First-principles data

PET-OMAD-S (machine-learned potential) run on Mg₂Pt₅Cu intermetallic (space group I4/mmm) finished: volume = 14.6 Å³ per atom
DFT-LDA run on SnBrI3 (space group P21), at 4 GPa finished: volume = 32.6 Å³ per atom
MACE-MPA-0 (machine-learned potential) run on zirconium nickel antimonide ZrNi₂Sb (space group P6₃/mmc) finished: volume = 16.1 Å³ per atom
r2SCAN meta-GGA run on Al2BP2As (space group I-4m2), -1.6% biaxial strain in the (001) plane finished: volume = 17.7 Å³ per atom
MACE-MPA-0 (machine-learned potential) run on hafnium tantalum aluminum carbide HfTaAlC (space group P6̄m2) finished: volume = 15.4 Å³ per atom
LDA+U run on BaCoO₈S₂ (space group C2/m) finished: volume = 13.0 Å³ per atom
TM run on AlTe (space group Fm-3m) finished: volume = 23.8 Å³ per atom
rVV10 run on strontium lead oxide SrPbO₂ (space group Pmc2₁) finished: volume = 18.1 Å³ per atom
N12 run on zirconium palladium germanide Zr₂PdGe (space group P4/mmm) finished: volume = 17.9 Å³ per atom
mBEEF run on RbBe2BO3F2 (space group R32) finished: volume = 12.8 Å³ per atom; vs lab value: volume = 12.53 Å³/atom (293 K, diffraction)
r2SCAN meta-GGA run on Mg5CdTe6 (space group P31m) finished: volume = 34.0 Å³ per atom
HSE06 hybrid DFT run on chalcopyrite As₂GeMg, pressure: 1.5 GPa finished: volume = 24.1 Å³ per atom